r2SCAN predicts that Y6C3I2 (space group C2/m, #12) has a net magnetic moment μ of 0.00 Bohr magnetons per atom.
r2SCAN predicts that TlRb3O3 (space group P21/c, #14) has a mean atomic volume of 22.9 Å^3/atom.
HSE06 gives SrZn2N2 (space group P-3m1) a theoretical min. direct gap of 1.65 eV. In experiments on it, the band gap is 1.6 eV (powder).
r2SCAN gives CuSc4S2 (space group Cmcm, #63) a formation energy of -1.29 eV per atom.